First-principles data

At the HSE06 level, 1T-TiSe2 (P-3m1, trigonal) shows a computed E_gap of 0.00 eV. Measurements on it find a band gap of 0.07 eV (1T, normal state (1x1x1), 300 K, earlier equilibrium experiments).

At the r2SCAN+U level, AgGaV2O7 (P-1, triclinic) shows a bulk elastic modulus of 98 GPa.

At the r2SCAN level, Ca2Pt3Si (R-3m, rhombohedral) shows a shear modulus of 56 GPa and a Young's modulus of 147 GPa.

According to a search for hops corrected in HSE06 (with a learned potential, which alone relaxed some or all structures), inverse spinel Zn2SnO4 (Imma) has a lowest barrier to long-range interstitial H migration with the HSE06 hybrid functional of 0.214 eV.

At the HSE06 level, Cu2CdGeSe2S2 (C2) shows a computed smallest valence-to-conduction band separation at the same k-point of 1.27 eV, a computed band gap including spin-orbit coupling of 1.23 eV, a density of 5.11 g/cc and an energy relative to the most stable decomposition products of 4 meV atom⁻¹.

According to r2SCAN+rVV10, CuHgInTe3 (Cm) (remark: 47% if the elements aren't told apart) has a Wulff area fraction of the main facet family of 26 %.

According to B3LYP, Au32SeS15 (P-43m) has a net spin moment of 0.00 μB/atom.

At the r2SCAN level, the (100) surface of Sr2NiMoO6 (I4/m) (on: cation) (remark: with the NH3 split) shows an adsorption energy E_ads of NH3 on a surface metal or metalloid cation of -1.23 eV.

According to r2SCAN+rVV10, Bi3GaO6 (Cmc2_1, orthorhombic) has a formation energy per atom of -1.49 eV/atom.

According to r2SCAN, an interstitial B atom (B_{i}) in Sc5WRu6 (Cmmm, orthorhombic) has a binding energy Eb of one inserted B atom of -0.60 eV, a volume change on inserting one B atom of 12.7 Å3 and a change in total magnetization of the cell upon insertion of one B atom of 0.00 Bohr magnetons.

According to r2SCAN, Cs16BrF15 (Fm-3m, cubic) has a volume per atom of 25.4 A^3/atom.

At the r2SCAN level, the LiCu2Sn(11-20) surface (P6_3/mmc, hexagonal) shows a WF of 4.14 eV.

According to r2SCAN, LaMoN3 (C2/c, monoclinic) has a bulk elastic modulus of 91 GPa.

According to r2SCAN, Mn3Au11 (C2/m, monoclinic) has a formation energy per atom of -0.21 eV/atom.

According to r2SCAN, Ga4As2O9 (Pbam, orthorhombic) has a net spin moment of 0.00 μB/atom.

According to r2SCAN, interstitial F in NiZnSb (F-43m) has a binding energy Eb of one inserted F atom of 0.85 eV, a volume change on inserting one F atom of 6.8 Å3 and a change in total magnetization of the cell upon insertion of one F atom of 0.00 Bohr magnetons.

According to r2SCAN+rVV10, against HSE06's band edges, Li on As's site in TlAgPbAs2S5 (P-1) has an acceptor ionisation energy (EA − EV) of 0.91 eV.

At the r2SCAN+rVV10 level, the 10H-SiC(0001) surface (P3m1, trigonal) (remark: may be polar) shows a specific surface energy of 4.52 J m-2. When SiC (phase not stated) is measured, the mean surface energy is 2.8 J/m² (ceramic).

According to r2SCAN, NaCl-type GdO has a formation energy per atom of -2.96 eV/atom.

At the r2SCAN+rVV10, against HSE06's band edges level, W at the P position (W_{P}) in Sr2AuP (P2_1/m, monoclinic) shows a depth of the donor charge transition level from the CBM of 0.32 eV and a depth of the defect's deepest level from the nearer band edge of 0.59 eV.

According to r2SCAN+rVV10, Mg2Zn3SeS4 (I-4m2) has a shear modulus of 27 GPa and a Young's modulus of 71 GPa.

At the r2SCAN level, Ba5GeTa36O96 (C2) shows a net spin moment of 0.00 μB/atom.

At the r2SCAN level, the Hf4Zr3N8(001) surface (C2/m, monoclinic) shows a specific surface energy of 1.56 J m-2.

According to r2SCAN, a single tin impurity atom in HfVB4 (P6/mmm, hexagonal) has an enthalpy of solution of Sn of 4.09 eV, a Sn solution enthalpy at saturation of 4.09 eV and a Sn-induced volume change per dopant atom of 3.3 Å3.